[r2SCAN] Hf5AgSb3 in P63/mcm, ISPIN = 1: volume = 21 Å³/atom
[r2SCAN] Zn2GeS4 in I-4: net moment = 0.0 μB/atom
[AFQMC on cohesion (with the RPA's size correction)] K2TeS4 in C2/m: cohesive energy by AFQMC = 3.03 eV per atom, share of the cohesive energy that comes from correlation = 54 %
[r2SCAN] Fe5CoGa2 in R3m: net moment = 1.7 μB/atom
[HSE06] Hf7ZrO16 in P1: computed band gap = 5.9 eV
[r2SCAN] LiScSb in P4/nmm: shear modulus = 43 GPa, Young's modulus = 103 GPa
[r2SCAN] Ni6O7 in P-1, (104) surface: surface energy = 0.9 J/m2
[r2SCAN] Fe2CuGe2 in Pmma, (001) surface: surface energy = 1.6 J/m2
[r²SCAN+rVV10] CuScSe2 in Pnma: density = 5.40 g/cm³, energy above competing phases = 10 meV/atom, cohesive energy = 4.71 eV/atom; vs experiment: CuScSe2 (trigonal, P-3): density 5.39 g/cm³ (X-ray)
[r2SCAN] FeCo5Ga2 in P4/mmm: largest atomic moment = 3.05 μB, magnetisation = 1.37 T, size of the spin polarisation at Fermi level = 11 %, lead of parallel spins over the best other order = 96 meV per magnetic atom
[r2SCAN] Ti6GeN in R-3m, (21-31) surface: work function = 4.1 eV
[G₀W₀@HSE06] Mg3VO4 in P2/c: least direct gap within one spin by G0W0 from HSE06 = 4.26 eV, splitting of the conduction edge between the spins by G0W0 from HSE06 = 0.00 eV, band gap by G0W0 from HSE06 = 4.26 eV, splitting of the valence edge between the spins by G0W0 from HSE06 = 0.00 eV
[r²SCAN+U] Ni2O(SO4) in I41/amd: bulk modulus = 142 GPa
[r2SCAN] Ba2MgSeO6 in Fm-3m: shear modulus = 80 GPa, Young's modulus = 200 GPa
[r2SCAN] K4CdP2 in R-3m: net moment = 0.0 μB/atom
[r2SCAN] Mn2Fe3Al4 in P-3m1: volume = 13 Å³/atom
[r2SCAN] MgCr2B2 in I4/mmm: density = 4.42 g/cm³, energy above competing phases = 386 meV/atom, cohesive energy = 4.17 eV/atom, states at Fermi level = 0.46 per eV per atom
[r2SCAN] Fe2Co3Al in P-3m1, (10-13) surface: work function = 4.6 eV
[r²SCAN+U+rVV10] Sr2CuTeO6 in I4/m: bipolar splitting = 0.00 eV
[r2SCAN] MnCo in Pm-3m: density = 8.25 g/cm³, energy above competing phases = 71 meV/atom, cohesive energy = 4.10 eV/atom, states at Fermi level = 0.74 per eV per atom
[r2SCAN] AlGeP in P3m1: bulk modulus = 83 GPa
[r2SCAN] Mg2WO5 in C2/c: computed least direct gap = 3.36 eV
[HSE06] AsP in R3m: computed band gap = 1.6 eV; vs experiment: AsP (alloy, Cmce): band gap 0.23 eV (FTIR absorption)
[r2SCAN] La3Ni4Ga4 in I-43m: net moment = 0.1 μB/atom